DFT (PBEsol) gives O8Si3Sn [C2/m] (at p = 3 GPa) a volume of 9 Å³/atom.

CHGNet 0.3.0 (machine-learned potential) predicts that Al2BN3 [P3m1] has a volume of 9 Å³/atom.

DFT (PBE) predicts that Sc3InN4 [Pm-3m] has a volume of 12 Å³/atom.

DFT (PBEsol) predicts that titanium iridium platinum silicide (TiIr2PtSi4) [Pm] has a volume of 15 Å³/atom.

DFT (PBEsol) predicts that intermetallic In2Ga [P-62m] has a volume of 23 Å³/atom.

DFT (PBEsol) gives Cd2SeTe [P3m1] a volume of 31 Å³/atom.

PET-OMAD-S (machine-learned potential) predicts that GeBiSbSe4 [I-4m2] has a volume of 26 Å³/atom.

PET-OMat-S (machine-learned potential) gives intermetallic Mg2AuIn [Pmm2] (under biaxial strain of +1% in the (010) plane) a volume of 21 Å³/atom.

r2SCAN meta-GGA predicts that Pd2In [P63/mmc] has a volume of 17 Å³/atom.

r2SCAN meta-GGA gives zinc tin nitride [R3m] a volume of 14 Å³/atom.

DFT (PBE) predicts that beryllium [P4_2/mnm] has a volume of 8 Å³/atom. Experimentally, Be (P63/mmc) has a volume of 8.11 Å³/atom (diffraction).

PET-OMat-S+D3(BJ) (machine-learned potential) predicts that C2CdHgO6 [R-3] (under biaxial strain of +4.5% in the (0001) plane) has a volume of 12 Å³/atom.

PBEsol+D3(BJ) gives indium aluminum antimonide (InAlSb2) [P-4m2] a volume of 31 Å³/atom.

DFT (PBEsol) predicts that SbScSeTe2 [Imm2] has a volume of 27 Å³/atom.

LAK gives rutile SnO2 [P42/mnm] (+2.4% biaxial strain in the (110) plane) a volume of 13 Å³/atom. In the lab, unstrained SnO2 (P42/mnm) shows a volume of 11.92 Å³/atom (diffraction).

PET-MAD-S 1.6 (machine-learned potential) gives AsCdFHg [R3m] a volume of 25 Å³/atom.